First-principles data

DFT (LDA) gives tetragonal FeRuLu2Si2 (P-4m2, #115) a mean density of states in a window of roughly ±0.2 eV centred on E_F of 0.731 states/eV per atom.
DFT-PBEsol predicts that HfZrC2 (R-3m) (-2% biaxial strain in the (0001) plane) (remark: without LO-TO splitting) has a maximum zone-center phonon frequency (no LO-TO splitting) of 701 cm-1.
HSE06@PBE predicts that rhombohedral Ag3AsS3 (R3c, #161) has a calculated minimum vertical band gap of 2.319 eV. When Ag3AsS3 (R3c) is measured, the smallest direct gap is 2.17 eV (optical absorption).
DFT-PBEsol predicts that Cu2HgSiSe4 (I-4) (at 1 GPa) has a cell volume per atom of 21.8 Å^3/atom.
PBE+U gives Ca8MnSi2O14 (C2) a net magnetization of 0.12 μB per atom.
DFT (LDA) gives CrBr2 (P42/mnm) a maximum local spin moment of 3.510 μB.
DFT-PBEsol gives tetragonal MgSrF4 (P4/nmm, #129) a volumetric mass density of 4.030 g cm⁻³, an average nearest-neighbor distance of 2.299 angstrom, a lattice constant a of 3.750 angstrom, a cell parameter along the c axis of 11.01 angstrom and an avg. NN distance at the Mg site (8 neighbors) of 2.237 angstrom. Experimentally, MgSrF4 (Cmcm) has a density of 3.9 g/cm³ (X-ray density, X-ray powder diffraction).
HSEsol gives a sheet of CaZnBr4 an EA of 3.52 eV.